DFT results

Crystal; Space group; Case; Functional; Remark; Result; experiment
Sr2HfPbO6; C2/m; -; r2SCAN meta-GGA; doubtful; hole mass (harmonic mean over directions) 2.167 m_e; -
In8P5As3; Pm, #6; -; r2SCAN+rVV10; -; calculated band gap 0.48 eV; -
Na2MnO2; C2/c, #15; -; PBE+U; -; largest spin moment on one atom 4.510 μB; -
Sr2TiSnO6; I4/m, #87; -3% isotropic strain within the (100) plane; optB88-vdW; -; volume 12.5 Å³/atom; -
alpha-Cs3Sb2Cl9; P321, #150; under an applied pressure of 4 GPa; revPBE+D3(BJ); -; calculated smallest direct gap 1.922 eV; Cs3Sb2Cl9 (orthorhombic beta phase, Pnma) at ambient pressure: optical gap = 2.86 eV (UV-vis absorption)
La2O3; P6/mmm; -; DFT-LDA; -; "mean electronic relative permittivity 3.712; long-wavelength refractive index (mean over directions) 1.927"; "La2O3 (P-3m1): electronic permittivity = 4 (refractive index squared); La2O3 (phase not stated): refractive index = 1.88 (at 525 nm, approximate, for 500-550 nm)"
WNiCuAl; P4mm; -; PET-OMat-S (machine-learned potential); -; "elastic constant C44 141.1 GPa; Poisson's ratio (Hill average) 0.303; longitudinal speed of sound in a polycrystal 5.263 km/s; transverse speed of sound in a polycrystal 2.796 km/s; elastic Debye temperature 395.5 K"; -
AgInClBr; Amm2; -1.5% uniaxial strain along [100]; rev-vdW-DF2; -; volume 27.8 Å³/atom; -